DFT results

Compound & Space group & System & observed & Theory & Average volume per atom [A^3/atom] \\
\hline
Cd4HgTe5 & R3m & - & - & Stillinger-Weber (force field) & 33.9 \\
rhombohedral SnTe & - & - & SnTe (Fm-3m): volume 31.45 Å³/atom (diffraction) & PBEsol & 30.9 \\
tetragonal SnCSi₆ & #111 & (001) in-plane biaxial strain of -1.5% & - & PBE & 18.7 \\
LiAgCSe3 & Cc & at 3 GPa & - & BLYP+D3 & 19.9 \\